DFT results

formula; symmetry; system; functional; remark; calculated smallest direct gap [eV]; experiment
Sr5PbSe6 (strontium lead selenide); P-31m, No. 162; -; r²SCAN0; -; 4.150; -
CuAlTe2; I-42d; -2.25% uniaxial strain along [001], other dimensions held; PBEsol+D3; -; 1.141; unstrained CuAlTe2 (I-42d): band gap 2.06 eV (approximate)
Sc2GeAt2; R-3m, No. 166; -1% (0001) biaxial strain; HSE06+D3(BJ); -; 1.240; -
C16H8N2; P-1, No. 2; external pressure of 4 GPa; TPSS; -; 1.323; -
ZrHf2PtS8 (zirconium hafnium platinum sulfide); P3m1, No. 156; -; HSE06; -; 2.076; -
C10HgMn2O10; P-1; -; r²SCAN+rVV10; -; 3.124; -
Ga5AsSb4; I-4; -; evGW0@r²SCAN; -; 1.021; GaAs0.2Sb0.8 (alloy, F-43m): band gap 0.68 eV (polycrystal, 300 K, optical)
Rb2ScSbSe4; P2/m; -; TASK; -; 2.149; -
ZnPb2O2Cl2; C2/m, No. 12; -; rev-vdW-DF2; -; 2.616; -
Mg5S4Te; I-4, No. 82; -; DD-RSH-CAM; -; 4.492; -
Bi2ScSeS3Cl; Cm, No. 8; +0.75% (001) biaxial strain; r2SCAN; -; 2.289; -
MgPbZn2Se4 (magnesium lead zinc selenide); I-42m, No. 121; -; M05-2X; -; 4.740; -
C5H4N2O3S2; P-1, No. 2; external pressure of 0.5 GPa; r²SCAN-L; -; 2.393; -
C6H11NSe5; P1; at 6 GPa; optB88-vdW; -; 1.185; -
CH2P4; P1; -; HSE12s; -; 2.110; -
V2WO8 (vanadium tungsten oxide); Cmm2, No. 35; (001) in-plane biaxial strain of +1%, no out-of-plane cell relaxation; r2SCAN; -; 1.768; -
Ag2SnCl6; R-3; -; evGW@r²SCAN; -; 4.844; -
AsSbSeTe2; R3m, No. 160; -; r²SCAN+rVV10; doubtful: the gap is so narrow that the bands may be crossed or inverted; 0.151; -
GeH2ClI; Pna21; -; rVV10; -; 2.869; -
Al2ZnGeN4; Pm, No. 6; lattice parameters set to ZnAl2SnN4 values; r2SCAN; -; 1.498; -
Sn2Pb4ZnMgSe4S4; Pm, No. 6; external pressure of 2 GPa; PBEsol; doubtful: the gap is so narrow that the bands may be crossed or inverted; 0.313; -
scheelite-type MoCaO4; -; strained +2.25% in shear between [110] and [001]; ωB97X; -; 10.21; unstrained MoCaO4 (tetragonal scheelite, I41/a): band gap 4.5 eV (single crystal, optical absorption)
C6H12O2; P-1, No. 2; -; HSE06+D3(BJ); -; 7.287; -
C6H8Al2O4; P-1; at 4.5 GPa; LC-ωPBE; -; 9.493; -